Calculations on a neutral V(Ni) center (site 1 of 2) in monoclinic Ir1 Ni2 Pt1 Si4 in Pm (32 atoms/cell) with PBEsol yield a N(E) within ~0.4 eV of E_F of 0.276 states/eV per atom.

With PBEsol, we obtain for rhombohedral Co3 Fe1 S8 in R3̄ a N(E) within ~0.4 eV of E_F of 0.524 states/eV per atom, a spin polarization near the Fermi level of 35.53 % and a largest atomic spin magnetic moment of 0.662 μB.

Calculations on monoclinic C1 Ge5 Si5 Sn1 in Pm with PBEsol yield a N(E) within ~0.4 eV of E_F of 0.123 states/eV per atom, a highest zone-center phonon frequency of the computed cell of 589.1 1/cm and a ΔE_mix vs. Pm SnSi₅Ge₆ and Pm SnSi₅C₆ of 188.0 meV/atom.

With PBE, we obtain for a Li(Cu) center (next to 2 Au and 6 Bi) in trigonal Au1 Bi3 Cu2 in P3̄m1 (with 25% lithium) a N(E) within ~0.4 eV of E_F of 0.462 states/eV per atom.

With r²SCAN, we obtain for orthorhombic Ge1 Pd1 Pt1 Si1 in Pmn2₁ a N(E) within ~0.4 eV of E_F of 0.254 states/eV per atom.

With PBE, we obtain for an Al(Ga) center in cubic Ga1 In1 Pt1 in F4̄3m (1-in-8 replacement) a N(E) within ~0.4 eV of E_F of 0.450 states/eV per atom.

With AM05, we obtain for a Mn(Ti) center in tetragonal Pd2 Ti1 Zn1 in P4/mmm (with 25% manganese) a N(E) within ~0.4 eV of E_F of 0.701 states/eV per atom, a spin polarization near the Fermi level of -2.52 %, a M_tot per cell of 4.565 μB and a largest atomic spin magnetic moment of 3.833 μB.

With r²SCAN, we obtain for a neutral Sᵢ center in trigonal S1 Se3 Ta1 W1 in P3m1 (24 atoms/cell) (remark: doubtful: the average over energy may be far from the value at the Fermi level itself, and can even change the other way) a N(E) within ~0.4 eV of E_F of 0.271 states/eV per atom.

With rev-vdW-DF2, we obtain for an In(Ge) center (site 1 of 2) in trigonal Ga1 Ge2 Sb1 Te5 in P3m1 (with 25% indium) a N(E) within ~0.4 eV of E_F of 0.319 states/eV per atom.

Calculations on a P(S) center in rhombohedral Nb1 S1 Se1 in R3m (with 8.33% phosphorus) with PBE+D3(BJ) yield a N(E) within ~0.4 eV of E_F of 0.566 states/eV per atom.

With PBEsol, we obtain for Bi substituting for Se (next to 3 Mo) in TaMoSe4 in P-6m2 (1 in 16) (remark: doubtful) a N(E) within ~0.4 eV of E_F of 0.508 states/eV per atom.

With PBE, we obtain for a neutral V(Si) center in cubic Ni3 Ru1 Si8 in Pm3̄m (24 atoms/cell) a N(E) within ~0.4 eV of E_F of 0.348 states/eV per atom.

Calculations on monoclinic B1 Hf4 N1 O2 in P2/m with AM05 yield a N(E) within ~0.4 eV of E_F of 0.285 states/eV per atom.

Calculations on a La(Ba) center in EuGe2-type BaSi₂ (1-in-9 replacement) with PBE yield a N(E) within ~0.4 eV of E_F of 0.354 states/eV per atom.

Calculations on a Sb(Mo) center (site 2 of 2) in hexagonal Mo1 N1 in P6₃/mmc (with 25% antimony) with PBE yield a N(E) within ~0.4 eV of E_F of 0.288 states/eV per atom.

With LDA, we obtain for Fe3Sn in Fm-3m a N(E) within ~0.4 eV of E_F of 0.971 states/eV per atom, a spin polarization near the Fermi level of -27.01 % and a largest atomic spin magnetic moment of 2.524 μB. In the lab, Fe3Sn (P63/mmc) shows an ordered moment of 2.2 μB (for Fe, saturation magnetisation).